quartz (SiO2) [No. 154] (-1.5% biaxial strain in the (0001) plane) was studied in PBEsol+D3(BJ), where its average volume per atom equals 12.0 A^3/atom. In the lab, unstrained SiO2 (P3221) shows a volume of 13.03 Å³/atom (diffraction). tetragonal Ti2CN [No. 123] was studied in AM05, where its average volume per atom equals 9.6 A^3/atom.